InGaN2 in R3m
functional: DFT-PBEsol
remark: without LO-TO splitting
highest phonon wavenumber at q = 0 (without LO–TO splitting): 682 cm⁻¹

chalcopyrite copper indium diselenide in I$\bar{4}$2d
functional: DFT-PBEsol
cell volume per atom: 24.1 Å³/atom
experiment: volume = 24.30 Å³/atom (293 K, diffraction)

tetragonal Cs$_2$PoI$_6$ in I4/m
functional: DFT-HSE06
calculated lowest direct bandgap: 2.348 eV

rock-salt hafnium nitride in Fm$\bar{3}$m, +1% (111) biaxial strain
functional: DFT-PBEsol
ab-plane electron-phonon resistivity at room temperature: 11.65 uOhm cm
phonon-limited electrical resistivity ρ$_c$ at room temperature: 11.73 uOhm cm
electron-phonon coupling constant λ: 0.730
electronic MFP λ$_e$ (T = 300 K): 5.824 nm
experiment: unstrained HfN (Fm-3m): resistivity = 33 μΩ cm (295 K, handbook value); unstrained HfN (rock-salt, Fm-3m): resistivity = 33 μΩ cm (bulk, approximate)

monoclinic cesium sodium palladium oxide CsNaPdO$_2$ in C2/m
functional: MACE-MPA-0 (machine-learned potential)
formation energy: -1.07 eV/atom

trigonal SrGe$_2$S$_3$ in P$\bar{3}$m1
functional: DFT-HSE06
calculated energy gap: 1.45 eV

orthorhombic Ca$_4$NAsTe in Cmcm
functional: DFT-r2SCAN
directional harmonic mean hole mass ⟨1/m$_h$*⟩⁻¹: 0.337 m₀

tetragonal copper cadmium gallium telluride CuCd$_2$GaTe$_4$ in I$\bar{4}$
functional: HSE12s
bulk modulus K: 45 GPa

WMoIrRh in Pmmm
functional: PET-OMat-S (machine-learned potential)
cell volume per atom: 15.0 Å³/atom

tetragonal lanthanum tin selenide La$_4$SnSe$_3$ in I4/mmm
functional: HISS
calculated energy gap: 0.00 eV

rhombohedral tin lead silicide Sn$_6$PbSi$_3$ in R3m, fixed Sn$_6$GeSi$_3$ cell
functional: DFT-r2SCAN
remark: without LO-TO splitting
highest phonon wavenumber at q = 0 (without LO–TO splitting): 354 cm⁻¹

orthorhombic Hf$_2$TiCN$_2$ in Imm2
functional: DFT (LDA)
DOS near E$_F$ (about ±0.2 eV): 0.316 states/eV per atom

cubic Ti-Pd-Zn-In compound TiPdZnIn in F$\bar{4}$3m
functional: BEEF-vdW
formation energy: -0.29 eV/atom

InAuSb2 in Cmmm
functional: TM
DOS near E$_F$ (about ±0.2 eV): 0.508 states/eV per atom

D022 tantalum trialuminide
functional: vdW-DF3-opt2
cell volume per atom: 15.9 Å³/atom
experiment: volume = 15.75 Å³/atom (293 K, diffraction)

monoclinic AlSbSe$_3$ in C2/m, fixed AlAsSe$_3$ cell
functional: HSE06+D3(BJ)
calculated lowest direct bandgap: 1.608 eV